At the rSCAN level, ordered W0.5Mo0.5 (Cmmm) shows a DOS near EF (about ±0.2 eV) of 0.494 states/eV per atom.

According to PBEsol, Pt5CoFe2 (P4/mmm) has a magnetic moment of 1.26 μB per atom.

According to PBE0, ordered Mg0.375Zn0.625O (Pm) (Pm order with 42% unlike pairs) has a computed band gap of 4.12 eV.

At the PET-OMat-S (machine-learned potential) level, ordered Cd0.5Mg0.5Te (P3m1) shows a bulk modulus B of 35 GPa.

According to PBE+U, MnInO3 (P63/mmc) (-2.4% biaxial strain in the (0001) plane) (remark: not the ground state) has a DOS near EF (about ±0.2 eV) of 0.093 states/eV per atom, a spin polarisation near the Fermi level of 100 %, a largest atomic spin magnetic moment of 3.475 Bohr magnetons, a strain-induced change in total energy of 12.78 meV/atom and a mean biaxial stress (tension positive) of -7.197 GPa. Experimentally, MnInO3 (P63cm) has an ordered moment of 3.25 μB (for Mn, at 1.5 K, by neutron diffraction, on a powder).

According to PET-MAD-S 1.6 (machine-learned potential), KBr2Cl (P4/mmm) has a cell volume per atom of 39.7 Å^3/atom.

At the PBEsol level, PtPd3Ni2Si3 (Amm2) (+2% uniaxial strain along [001]) shows a maximum first-shell Pt–neighbour separation r_max of 2.445 Å and a mean lateral strain ε_lat of -0.746 %.

At the rev-vdW-DF2 level, MoVSe3Te (P3m1) shows a D_calc of 6.589 g/cm3, an average nearest-neighbor distance of 2.548 Å, a lattice constant a of 3.368 Å, a lattice parameter c of 13.12 Å and an average distance from the V site to its 6 nearest neighbors of 2.581 Å.